Calculated properties

Compound, Space group, System, Method, Remark, Result, experimental value
ScAg₂O₄, "I4₁/a, #88", -1.5% [001] uniaxial strain, r2SCAN meta-GGA, "doubtful: the average over energy may be far from the value at the Fermi level itself, and can even change the other way", density of states within about 0.4 eV of the Fermi level 0.501 states/eV per atom, -
C₆H₁₂N₂PdS₄, "P1̄, #2", at 6 GPa, r2SCAN+D3(BJ), -, volume 9 Å³ per atom, -
Ta₅Rh, "Cmmm, #65", -, r2SCAN meta-GGA, -, volume 17 Å³ per atom, -
Fe5Sn7, I4mm, -, MS-PBEl, -, calculated band gap 0.0 eV, -
Zr₃VSb₂As₂, "P6̄m2, #187", -, SevenNet-0 (machine-learned potential), -, bulk modulus 91 GPa, -
C₆H₄F₈N₂O₆, "P1̄, #2", -, HSE06+D3, -, lattice constant a 5.021 Å; lattice constant b 6.336 Å; lattice constant c 9.018 Å; density 2.083 g/cm³; mean distance to the nearest neighbour 1.260 Å; shortest distance from H to its first shell of neighbours 1.089 Å, -
Nb₃VRh₄, "I4/mmm, #139", -, DFT (PBEsol), -, volume 15 Å³ per atom, -
Cd₄SnSe₅, "I4̄, #82", -, HSE06 hybrid DFT, -, mean electron effective mass 2.80 electron masses, -
molybdenum(VI) sulfide, "Pnma, #62", "biaxially strained by +2.4% in the (001) plane, cell otherwise fixed", non-SCC DFTB+LJ (tight binding), doubtful, hole mass (harmonic mean over directions) 2.707 m_e, -
SnSeTe, C2/m, -, rVV10, -, density 6.065 g/cm³; mean distance to the nearest neighbour 2.927 Å; lattice constant a 13.13 Å; lattice constant b 4.231 Å; lattice constant c 7.348 Å; β of the conventional cell 119.2 °, -
AcAuTeO6, P312, -, SevenNet-l3i5 (machine-learned potential), -, lowest optical phonon at the zone centre (negative if imaginary) -168.3 cm⁻¹, -
Sr2CrF6, Cmce, -, SevenNet-0 (machine-learned potential), -, volume 16 Å³ per atom, -
Ti₅CrMn₆, "Immm, #71", at 10 GPa, DFT-LDA, -, density of states within about 0.4 eV of the Fermi level 0.892 states/eV per atom, -
rutile vanadium(IV) oxide, "P4₂/mnm, #136", "under uniaxial strain of +1.5% in the [110] direction, other dimensions fixed", r2SCAN meta-GGA, -, mean distance to the nearest neighbour 1.917 Å; shortest distance from O to its first shell of neighbours 1.911 Å; longest distance from O to its first shell of neighbours 1.965 Å, -
CMn2, C2/m, spins parallel, PBEsol+SOC, -, net magnetic moment 1.2 μB per atom, -
Pd₅Ag₂Cu₂Sn₃, "Imm2, #44", +1.2% [001] uniaxial strain, HSE06 hybrid DFT, -, calculated band gap 0.0 eV, -
HfTaSnSe6, P3m1, -, SCAN, -, density of states within about 0.2 eV of the Fermi level 0.271 states/eV per atom, -
Li₂AlBSe₄, "I4̄, #82", -, DFT (PBEsol), -, elastic constant C13 41.81 GPa; elastic constant C33 56.70 GPa; elastic constant C44 33.27 GPa; Poisson's ratio (Hill average) 0.308; longitudinal speed of sound in a polycrystal 4.455 km/s; transverse speed of sound in a polycrystal 2.345 km/s, -
α-Ta2C, P-3m1, -1.5% biaxial strain in the (11-20) plane, DFT (PBEsol), -, "density of states within about 0.2 eV of the Fermi level 0.244 states/eV per atom; energy relative to the unstrained cell 11.67 meV/atom; mean in-plane stress, positive in tension -8.854 GPa", -
Pd3Sn, Fm-3m, -, MACE-MPA-0 (machine-learned potential), -, volume 17 Å³ per atom, Pd3Sn (Pm-3m): volume 15.71 Å³/atom (diffraction)
Fe₂Sb₃, "R3̄c, #167", +1.5% (0001) biaxial strain, rVV10, doubtful, "orbital moment of the most magnetic element 0.053 μB; energy relative to the unstrained cell 3.743 meV/atom; mean in-plane stress, positive in tension 1.802 GPa", -
CI₅NS₂, "P1̄, #2", -, PET-MAD-S 1.6+D3(BJ) (machine-learned potential), doubtful: it relaxed to a cell whose proportions differ from the given one's by over 8%; without LO-TO splitting, highest zone-center phonon frequency 1891 cm⁻¹, -
RhMnNi₂Se₈, "C2/m, #12", at 2 GPa, DFT (PBEsol), not the ground state, net magnetic moment 0.2 μB per atom, -
Ti2InAl, P4/mmm, -, r2SCAN meta-GGA, -, lattice constant a 2.895 Å; lattice constant c 8.342 Å; density 5.639 g/cm³; mean distance to the nearest neighbour 2.827 Å; shortest distance from In to its first shell of neighbours 2.895 Å; longest distance from In to its first shell of neighbours 3.045 Å, -